First-principles data

Ca2Ni2Ge (C2/c); r2SCAN meta-GGA; lattice constant a 9.120 Å; lattice constant b 5.516 Å; lattice constant c 7.654 Å; density 4.756 g/cm³; mean distance to the nearest neighbour 2.595 Å; β of the conventional cell 101.5 °
Ba$_{3}$Ga$_{3}$Si$_{2}$TaO$_{14}$ (P321); HSE06 hybrid DFT; lattice constant a 8.553 Å; lattice constant c 5.192 Å; vs experiment: a = 8.515, c = 5.192 Å (298 K, diffraction)
BaPd$_{2}$Al$_{5}$ (Immm); r2SCAN meta-GGA; lattice constant a 4.207 Å; lattice constant b 7.347 Å; lattice constant c 10.27 Å; density 5.074 g/cm³; mean distance to the nearest neighbour 2.604 Å; shortest distance between two atoms 2.382 Å
TeP2O6F2 (P-3); r2SCAN+D3(BJ); lattice constant a 5.134 Å; lattice constant c 6.761 Å
copper aluminum diselenide (CuAlSe$_{2}$) (R3m); r2SCAN meta-GGA; lattice constant a 3.974 Å; lattice constant c 19.15 Å; density 4.725 g/cm³; mean distance to the nearest neighbour 2.364 Å; shortest distance between two atoms 2.297 Å; vs experiment: CuAlSe2 (chalcopyrite, I-42d): density = 4.7 g/cm³
ZrTiTe$_{4}$ (P2/m); rVV10; lattice constant a 6.667 Å; lattice constant b 3.928 Å; lattice constant c 6.805 Å; vs experiment: c = 6.55 Å (X-ray diffraction, on the paper's own axes)
TiCoNi2 (P4/mmm), Fe substituting for Ni, 1 in 16; DFT (PBEsol); lattice constant a 3.509 Å; lattice constant c 3.640 Å; mean distance from the doped site to its 12 nearest neighbours 2.515 Å; change in volume per atom 0.256 %
Zn$_{4}$SSe$_{3}$ (Cm); HSE06 hybrid DFT; lattice constant a 13.21 Å; lattice constant b 3.982 Å; lattice constant c 6.897 Å
In$_{2}$Ga$_{5}$As$_{5}$Sb$_{2}$ (Cm), tin on the gallium site (SnGa) (site 5 of 5), 1-in-15 replacement; r2SCAN meta-GGA; lattice constant a 7.302 Å; lattice constant b 4.218 Å; lattice constant c 24.27 Å; mean distance from the doped site to its 4 nearest neighbours 2.807 Å; change in volume per atom 1.666 %
Ga$_{3}$Al$_{5}$P$_{2}$As$_{6}$ (R3m), magnesium on the aluminum site (MgAl) (site 4 of 5), 1-in-15 replacement; r2SCAN meta-GGA; lattice constant a 3.976 Å; lattice constant c 78.34 Å; mean distance from the doped site to its 4 nearest neighbours 2.549 Å; change in volume per atom 0.608 %
ZrGa$_{2}$ (Cmmm); r2SCAN meta-GGA; lattice constant a 3.983 Å; lattice constant b 12.91 Å; lattice constant c 4.129 Å; density 7.214 g/cm³; mean distance to the nearest neighbour 2.761 Å; shortest distance between two atoms 2.711 Å; vs experiment: a = 3.994, b = 12.894, c = 4.123 Å (diffraction, on the paper's own axes)
Sc5PSe4 (I4/m); r2SCAN meta-GGA; lattice constant a 8.632 Å; lattice constant c 5.411 Å